Computed values

| crystal | space group | system | measured | method | remark | result |
|---|---|---|---|---|---|---|
| Bi2MnTe4 | R-3m, #166 | - | ordered moment 4.04 μB (for Mn, 10 K, neutron powder diffraction) | PBE+D3(BJ) | not the ground state | largest spin moment on one atom 4.250 μB |
| CoNiPt2 | R-3m, #166 | - | - | PBEsol | - | largest spin moment on one atom 1.878 μB; Drude plasma energy (mean over directions) 6.594 eV; Drude plasma energy (in the basal plane) 7.331 eV; Drude plasma energy (along c) 4.791 eV; resistivity times mean free path, ρλ (mean over directions) 5.897 10⁻¹⁶ Ω m²; resistivity times mean free path, ρλ (in the basal plane) 4.797 10⁻¹⁶ Ω m² |
| Al2CoCrO6 | R3, #146 | - | - | PBE+U | - | largest spin moment on one atom 2.930 μB |
| CoO4S | Cmcm, #63 | +2.4% equibiaxial strain in (100), other strain components zero | unstrained CoO4S (CrVO4 type, Cmcm): ordered moment 3.3 μB (for Co) | r2SCAN | - | largest spin moment on one atom 2.739 μB; energy relative to the unstrained cell 4.862 meV/atom; mean in-plane stress, positive in tension 3.448 GPa |
| K2Nb4V2O13 | C2/m | - | - | PBE+U | - | largest spin moment on one atom 2.520 μB |
| Ba2Mn3As2O2 | I4/mmm | - | - | HSEsol | not the ground state | largest spin moment on one atom 3.516 μB |
| Co5HfLa3O14 | P1, #1 | - | - | r2SCAN | - | largest spin moment on one atom 2.940 μB |
| AgCrS2 | R3m, #160 | uniaxial ε_[0001] = +2%, ε⊥ = 0 | unstrained AgCrS2 (R3m): ordered moment 2.66 μB (for Cr, 1.5 K, neutron powder diffraction) | PBE+U | - | largest spin moment on one atom 3.137 μB |
| FeBiO3 | Pm-3m | - | FeBiO3 (R3c): ordered moment 3.9 μB (for Fe, give or take 0.2, including the spin that spreads onto neighbouring oxygen, at 5 K, by inelastic neutron scattering, on a single crystal) | HSE06 | - | largest spin moment on one atom 4.020 μB |
| CaMn2Sb2 | P-3m1 | at 2 GPa | CaMn2Sb2 (trigonal CaAl2Si2-type, P-3m1) at ambient pressure: ordered moment 2.8 μB (for Mn, neutron diffraction) | PBEsol | - | largest spin moment on one atom 3.507 μB |
| Eu2LiNa3Si8 | Ima2, #46 | - | - | PBE+U | - | largest spin moment on one atom 6.740 μB |
| Co2Cs3F9Mg | P63/mmc, #194 | - | - | PBE+U | - | largest spin moment on one atom 2.790 μB |
| HfO4V | Cmmm, #65 | - | - | r2SCAN+rVV10 | - | largest spin moment on one atom 1.010 μB |
| BaCr2O7Sr2 | I4/mmm, #139 | - | - | PBE+U | - | largest spin moment on one atom 2.270 μB |
| F7KNiZr | Cmcm, #63 | - | - | r2SCAN | - | largest spin moment on one atom 1.790 μB |
| Ba3Ni4Pb4 | I-43m, #217 | - | - | PBE | - | largest spin moment on one atom 0.330 μB |